{"compound": "tetragonal AlNiTa₄", "space_group": "No. 124", "system": "neutral He interstitial, 24-atom supercell, referenced to the pure elements", "method": "DFT-HSE06", "remark": "doubtful: it includes the strain energy of another functional's geometry", "formation enthalpy [eV]": 3.64}
{"compound": "monoclinic C₂N₂Ti₃V", "space_group": "No. 8", "system": "neutral N vacancy (next to 5 Ti and 1 V), 32-atom supercell, referenced to the pure elements", "method": "TM", "remark": "doubtful: it includes the strain energy of another functional's geometry", "formation enthalpy [eV]": 2.42}
{"compound": "tetragonal MgNOSc", "space_group": "No. 123", "system": "neutral O vacancy, simulation box of 32 atoms", "method": "DFT-r2SCAN", "mean outward displacement of first-shell atoms from the defect site [angstrom]": 0.024, "largest displacement of a host atom [angstrom]": 0.048}
{"compound": "rhombohedral Cl₆Cs₂TiTl", "space_group": "No. 148", "system": "neutral Tl self-interstitial, simulation box of 30 atoms", "method": "DFT-r2SCAN", "largest displacement of a host atom [angstrom]": 1.462}
{"compound": "MgHg4STe4", "space_group": "I-4m2", "system": "(100) surface, 4.5 Å film", "method": "N12-SX", "EA [eV]": 3.85}
{"compound": "antifluorite Mg2Ge", "space_group": "Fm-3m", "method": "vdW-DF", "atomic volume [A^3/atom]": 22.9}
{"compound": "Pd3In2Sb", "system": "(110) film, about 12 Å thick (on the ordered crystal's own axes), with Cd for the outermost In", "method": "DFT-PBEsol", "E_vac − EF [eV]": 4.54}
{"compound": "orthorhombic F₇GaRbSc", "space_group": "No. 38", "method": "DFT-r2SCAN", "atomic volume [A^3/atom]": 13.5}
{"compound": "rhombohedral Ba₃O₉W₂", "space_group": "No. 167", "method": "DFT-HSE06", "atomic volume [A^3/atom]": 15.0, "observed": "volume 14.77 Å³/atom (diffraction)"}
{"compound": "tetragonal BeSb₂Si(110) surface", "space_group": "No. 122", "system": "t_film = 12.3 Å", "method": "TASK", "EA [eV]": 4.48}
{"compound": "cubic CaO₆RaSbSc", "space_group": "No. 216", "method": "DFT-PBEsol", "atomic volume [A^3/atom]": 13.5}
{"compound": "rhombohedral BiSiTe₃", "space_group": "No. 148", "system": "free-standing 2D crystal, layer count 1", "method": "MS1", "EA [eV]": 3.78}